Within optB88-vdW, Cu3Au-type Pt3Pb is found to have a volume of 18 Å³/atom. Measurements on it find a volume of 16.71 Å³/atom (diffraction).

Within DFT-PBEsol, Ca2PdAgP2 in P-6m2 (remark: without LO-TO splitting) is found to have a top optical phonon of 321 cm-1.

Co2NiRu5 in I4/mmm was studied in DFT-r2SCAN (remark: without LO-TO splitting), where its top optical phonon equals 240 cm-1.

TiAl2 in Cmmm (-3% biaxial strain in the (100) plane) was studied in AM05, where its density of states within about 0.2 eV of the Fermi level equals 0.466 states/eV per atom, its energy relative to the unstrained cell equals 22.18 meV/atom and its mean in-plane stress, positive in tension equals -7.947 GPa.

Heusler HfCu2Al in Fm-3m was studied in r²SCAN+SOC, where its energy of formation equals -0.4 eV/atom.

Within DFT-HSE06, Sn2SSe in Cm (remark: doubtful: the cell's symmetry or starting geometry may have kept it from a lower structure) is found to have a volume of 26 Å³/atom.

Within DFT-r2SCAN, Mg2Cd3S4Se in Imm2 (under biaxial strain of +1.5% in the (001) plane, other dimensions fixed) is found to have a lowest optical phonon at the zone centre (negative if imaginary) of 42.85 cm⁻¹, a mean electronic relative permittivity of 4.844 and a long-wavelength refractive index (mean over directions) of 2.201.

gallium monosulfide in R-3m was studied in r²SCAN+rVV10, where its energy relative to the R3m structure equals 5.60 meV/atom.

SrLa2AlO in P4/mmm was studied in MACE-MPA-0 (machine-learned potential), where its elastic constant C44 equals 39.91 GPa, its Poisson's ratio (Hill average) equals 0.237, its longitudinal speed of sound in a polycrystal equals 4.497 km/s, its transverse speed of sound in a polycrystal equals 2.639 km/s and its elastic Debye temperature equals 295.1 K.

aluminum(III) oxide in Pnma was studied in DFT-r2SCAN, where its density equals 3.164 g/cm³, its mean distance to the nearest neighbour equals 1.782 Å, its lattice constant a equals 5.367 Å, its lattice constant b equals 2.797 Å, its lattice constant c equals 14.26 Å and its mean distance from the Al site to its first shell of neighbours equals 2.233 Å. When Al2O3 (α (corundum), R-3c) is measured, the density is 3.96 g/cm³ (ceramic, 99.9% pure).

Within WC, SrCuAsF in P4/nmm (under +3.38% shear between [100] and [001]) is found to have a calculated band gap of 0.0 eV.

Ti2TaGe2Si4 in C222 was studied in HSEsol, where its volume equals 14 Å³/atom.

Within DFT-HSE06, Be4Te3Se in Amm2 (under biaxial strain of +3% in the (010) plane, other dimensions fixed) is found to have a calculated smallest direct gap of 2.559 eV, an energy relative to the unstrained cell of 16.59 meV/atom and a mean in-plane stress, positive in tension of 3.792 GPa.

Ga3As2Sb in P3m1 was studied in SCAN, where its energy of formation equals -0.3 eV/atom.

ScPt2Cd in Fmmm was studied in MACE-MPA-0 (machine-learned potential), where its volume equals 17 Å³/atom.

Within HSE06+D3, yttrium oxide iodide in Pmmn is found to have a volume of 27 Å³/atom.